r2SCAN meta-GGA predicts that trigonal Li2SiF6 (space group P321) has a bulk elastic modulus of 53 GPa.

r2SCAN+rVV10 gives monoclinic Zn2(NH2)F3 (space group C2) a bulk elastic modulus of 53 GPa.

r2SCAN meta-GGA gives triclinic zirconium titanium oxide (Zr7TiO16) (space group P1) a bulk elastic modulus of 195 GPa.

r2SCAN+rVV10 gives rhombohedral platinum zirconium selenide (PtZrSe4) (space group R-3m) a bulk elastic modulus of 38 GPa.

r2SCAN meta-GGA gives monoclinic CaTiGeO5 (space group Cc) a bulk elastic modulus of 114 GPa.

In the lab, MgF2 (Pa-3) shows a bulk modulus of 123 GPa (PdF2 type). r2SCAN meta-GGA gives MgF2 (space group Pa-3) a bulk elastic modulus of 116 GPa.

r2SCAN meta-GGA gives Zr2Tc (space group I4/mmm) a bulk elastic modulus of 124 GPa.

r2SCAN meta-GGA predicts that tetragonal YSeF (space group P4/nmm) has a bulk elastic modulus of 99 GPa.

r2SCAN meta-GGA predicts that orthorhombic plutonium chromium boride (PuCr2B6) (space group Immm) has a bulk elastic modulus of 242 GPa.

r2SCAN meta-GGA predicts that orthorhombic cobalt nickel boride (Co2Ni3B4) (space group Immm) has a bulk elastic modulus of 242 GPa.

In experiments on Al4SiC4 (P63mc), the bulk modulus is 182 GPa (powder, 295 K, energy-dispersive synchrotron X-ray diffraction to 6 GPa). r2SCAN meta-GGA predicts that α-Al4SiC4 has a bulk elastic modulus of 163 GPa.

r2SCAN meta-GGA gives orthorhombic dysprosium osmium boride (DyOsB2) (space group Pnma) a bulk elastic modulus of 219 GPa.

DFT (PBEsol) gives monoclinic dysprosium scandium sulfide (Dy3Sc2S6) (space group C2/m) a bulk elastic modulus of 85 GPa.

r2SCAN meta-GGA predicts that hexagonal Na-Sn compound NaSn2 (space group P6/mmm) has a bulk elastic modulus of 39 GPa.

r2SCAN meta-GGA gives LuCrC2 (space group Pnma) a bulk elastic modulus of 188 GPa.

Experiment gives LaBi (Fm-3m) a bulk modulus of 52 GPa (rock salt (B1), powder, high-pressure synchrotron XRD). r2SCAN+rVV10 predicts that cubic La-Bi compound LaBi (space group Fm-3m) has a bulk elastic modulus of 53 GPa.